DFT results

Formula; Space group; System; Functional; Remark; Result; measured
Ga3AlPAs3; P3m1; -; PET-OMat-S (machine-learned potential); -; "shear modulus (Hill average) 40.55 GPa; Young's modulus (Hill average) 100.6 GPa; elastic constant C11 123.3 GPa; elastic constant C12 42.76 GPa; elastic constant C13 26.62 GPa; elastic constant C33 143.9 GPa"; -
Be2BaNa2F8; R-3m; -; PET-MAD-S 1.6 (machine-learned potential); -; bulk modulus 51 GPa; -
UAg2O4; I4/mmm; -; PBEsol; doubtful; "mean electronic relative permittivity 6.547; long-wavelength refractive index (mean over directions) 2.559"; -
GaCoU; P-62m; +1.6% biaxial strain in the (0001) plane; r2SCAN; doubtful; net moment 0.52 μB/atom; unstrained GaCoU (P-62m): saturation moment per atom 0.1867 μB (1.8 K, spontaneous magnetisation along c)
Al3Y9SO2; P-3m1; +1.5% uniaxial strain along [0001], other dimensions held; HISS; -; calculated band gap 0.00 eV; -
AuNi2Ti2; P4/mbm; -; r2SCAN; -; calculated band gap 0.00 eV; -
Ag2Li7; P-31m; -; LDA; -; "elastic constant C33 59.78 GPa; elastic constant C44 10.40 GPa; Poisson's ratio (Hill average) 0.346; longitudinal speed of sound in a polycrystal 4.039 km/s; transverse speed of sound in a polycrystal 1.960 km/s; elastic Debye temperature 260.9 K"; -
ZnAuLi3; C2/c; -; PBEsol; -; energy of formation -0.33 eV/atom; -